crystal, space group, case, functional, remark, result, experiment
Pb₂Sn₂TeS₂Se, Cm, -, r2SCAN, doubtful, mean electron mass 0.15 m_e, -
ordered AlP₀.₈Sb₀.₂, I4̄, -1.5% (001) biaxial strain, B1WC, -, calculated smallest direct gap 2.284 eV, -
manganese zinc oxide Mn₃ZnO₄, P4̄3m, -, r2SCAN, not the ground state, energy of formation -1.76 eV/atom, -
niobium tungsten sulfide Nb₃WS₈, C2/m, -, vdW-DF3-opt2, -, volume 18.4 Å³/atom, -
SnPtSSe3, P3m1, -, r2SCAN, doubtful: it includes the strain energy of another functional's geometry, energy of formation -0.45 eV/atom, -
Ta-Rh-Sn compound TaRhSn, F4̄3m, -, r2SCAN, -, shear modulus (Hill average) 75.82 GPa; Young's modulus (Hill average) 199.6 GPa; elastic constant C11 271.6 GPa; elastic constant C12 135.4 GPa; elastic constant C44 81.46 GPa, -
Y-Zr-Ni compound YZr₂Ni₂, I4/mmm, -, PBEsol, -, energy of formation -0.25 eV/atom, -
Te₂Se, R3m, -, r2SCAN+D4, -, volume 31.1 Å³/atom, -
hafnium tungsten nitride Hf₂WN, Immm, -, LDA, -, energy of formation -0.91 eV/atom, -
Tl2HgSiSe4, I-42m, +2.4% shear strain between [110] and [001], r2SCAN, -, lowest optical phonon at the zone centre (negative if imaginary) 20.94 cm⁻¹, -
In2TeS, Pmn21, +1.2% uniaxial strain along [001], PBEsol, without LO-TO splitting, top optical phonon 276 cm-1, -
copper aluminum chloride CuAlCl₄, I4̄, -, LDA+U, -, calculated smallest direct gap 3.630 eV, "CuAlCl4 (P-42c): optical gap 4.3 eV (powder, diffuse reflectance edge)"
NaAlS2, P-3m1, -, PBEsol, -, lowest optical phonon at the zone centre (negative if imaginary) 134.3 cm⁻¹; mean electronic relative permittivity 5.361; long-wavelength refractive index (mean over directions) 2.315; birefringence (extraordinary less ordinary index) -0.242, -
r-BN, -, "uniaxial [112̄0] strain of +3%, laterally clamped", rev-vdW-DF2, -, calculated band gap 3.89 eV, "unstrained BN (3-layer polytype, R3m): optical gap 5.95 eV (8 K, micro-photoluminescence)"
ordered Cd₀.₅Hg₀.₅S, I4̄2d, -, Stillinger-Weber (force field), -, lowest optical phonon at the zone centre (negative if imaginary) 88.84 cm⁻¹, -
calcium cadmium copper oxide CaCdCu₄O₆, Pmm2, "(100) in-plane biaxial strain of +3%, no out-of-plane cell relaxation", PBEsol+D3(BJ), -, density of states within about 0.4 eV of the Fermi level 0.307 states/eV per atom, -